Calculated properties

crystal & symmetry & case & expt. & method & remark & result \\
\hline
CoGa8Y2 & No. 123 & - & - & DFT-PBEsol & - & ΔH_f -0.54 eV atom⁻¹ \\
MgMoO4 & No. 88 & - & - & DFT-r2SCAN & - & elastic modulus C11 196.9 GPa; elastic modulus C12 89.58 GPa; elastic modulus C13 79.32 GPa; elastic modulus C33 116.2 GPa; elastic modulus C44 14.02 GPa \\
AlLiO6Sn2 & No. 25 & - & - & DFT-r2SCAN & - & ΔH_f -1.97 eV atom⁻¹ \\
Ba3CaO9Si2 & No. 164 & - & - & DFT-PBEsol & - & DOS within ~0.4 eV of E_F 0.629 states/eV per atom \\
Bi2LiNbO6 & No. 146 & R3 ordering, 50% unlike pairs & - & DFT-HSE06 & doubtful: it includes the strain energy of another functional's geometry & relative energy vs. the R3 ordering with 71% heteroatomic pairs 23.92 meV/atom \\
HfIrSi5 & P4/mmm & - & - & r2SCAN+D3(BJ)+SOC & - & ΔH_f -0.03 eV atom⁻¹ \\
SrGaSiH & P3m1 & -1.2% biaxial strain in the (10-10) plane & - & DFT-r2SCAN & - & electron effective mass 0.28 m_0 \\
MoO6Sr3 & No. 14 & pressure: 8 GPa & - & DFT-PBEsol & - & cell volume per atom 13.6 Å^3/atom \\
ZnGeSb & P-3m1 & - & - & LAK & - & DOS within ~0.2 eV of E_F 0.155 states/eV per atom \\
ordered GeSe0.5Te0.5 & No. 6 & - & - & DFT-HSE06 & - & calculated VBM–CBM gap 0.20 eV \\
F5O2Pd & No. 1 & pressure: 0.5 GPa & - & r2SCAN+D3(BJ) & doubtful: two programs disagree under rev-vdW-DF2 & shortest O–neighbor distance in the first coordination shell 1.165 Å; longest O–neighbour distance in the first coordination sphere 1.165 Å \\
FeNiPt6 & No. 123 & under biaxial strain of +1% in the (001) plane & - & DFT-PBEsol & - & a-axis lattice constant 3.878 Å; cell parameter along the c axis 7.565 Å; density 18.75 g cm⁻³; mean nearest-neighbour distance 2.707 Å; shortest Fe–neighbor distance in the first coordination shell 2.705 Å; longest Fe–neighbour distance in the first coordination sphere 2.742 Å \\
mu-Co7Nb6 & No. 166 & - & - & DFT-PBEsol & - & DOS within ~0.4 eV of E_F 1.264 states/eV per atom; spin polarization near the Fermi level -2.25 %; maximum local spin moment 0.603 Bohr magnetons \\
ordered PbCdS1.5Se0.5 & No. 160 & - & - & MACE-MPA-0+D3(BJ) (machine-learned potential) & - & bulk modulus K 65 GPa \\
Li4Na2O6U & No. 164 & - & - & r2SCAN+D3(BJ)-ATM & - & calculated VBM–CBM gap 2.33 eV \\
Au6CuAl2 & C2/m & - & - & DFT-HSE06 & - & calculated VBM–CBM gap 0.00 eV \\
PbS & No. 186 & under biaxial strain of +2% in the (0001) plane & unstrained PbS (Fm-3m): volume = 25.91 Å³/atom (150 K, diffraction) & rev-vdW-DF2 & - & cell volume per atom 29.8 Å^3/atom \\
ordered Ba0.2Ca0.8Te0.6Se0.4 & No. 8 & under biaxial strain of +2.4% in the (010) plane & - & DFT-PBEsol & - & reciprocal of the direction-averaged inverse hole effective mass 0.355 m_0; E(ε) − E(0) 8.445 meV/atom; mean in-plane stress (negative in compression) 1.779 GPa \\
Cu2SnZr & No. 194 & under biaxial strain of -2.4% in the (0001) plane & - & SOGGA & - & cell volume per atom 15.9 Å^3/atom \\
S4Sc2Sn & No. 63 & - & - & DFT-PBEsol & - & cell volume per atom 20.6 Å^3/atom \\
CuGd2O4 & No. 139 & pressure: 8 GPa & - & DFT-HSE06 & - & maximum local spin moment 6.838 Bohr magnetons \\
As2CrNi3 & No. 72 & lattice fixed to that of CrPd3As2 & - & DFT-r2SCAN & - & mean nearest-neighbour distance 2.483 Å; Ni-site bond distance averaged over the first neighbor shell 2.627 Å \\
ordered NbS0.5Se0.5Te & No. 156 & lattice fixed to that of Mo2SSeTe2 & - & TASK & - & DOS within ~0.4 eV of E_F 0.787 states/eV per atom \\
Pd7Pb & Fm-3m & - & - & DFT-r2SCAN & - & density 12.47 g cm⁻³; mean nearest-neighbour distance 2.820 Å; a-axis lattice constant 7.975 Å; Pd-site bond length averaged over the 12 nearest neighbours 2.820 Å \\
ordered Zr0.25Ti0.75Te2 & No. 166 & - & - & HSE06+D3(BJ) & - & elastic modulus C44 12.63 GPa; ν_VRH 0.258 \\
La3In3Se2S4 & P1 & on the lattice of Y3In3Se2S4 & - & GW (G0W0@r2SCAN) & - & calculated VBM–CBM gap 1.25 eV \\
F6In2Ti & No. 12 & - & - & PET-OMat-S (machine-learned potential) & - & cell volume per atom 19.2 Å^3/atom \\
Y3NbO7 & Cmcm & +2.4% biaxial strain in the (001) plane & - & DFT-HSE06 & - & longest Nb–neighbour distance in the first coordination sphere 1.987 Å; out-of-plane strain ε_⊥ for the (001) orientation -1.361 % \\
O & No. 136 & pressure: 3 GPa & - & HSE06+D3 & - & calculated VBM–CBM gap 3.19 eV \\
F3SrTl & No. 221 & lattice fixed to that of TlYbF3 & - & DD-PBE0 & - & calculated minimum direct energy gap 7.182 eV; median ħω of optical transitions 11.80 eV \\
CsF6GaHg & No. 149 & - & - & DFT-r2SCAN & - & electron effective mass 0.79 m_0 \\
Al4FeRh2 & No. 139 & - & - & PBEsol+SOC & - & calculated VBM–CBM gap 0.00 eV \\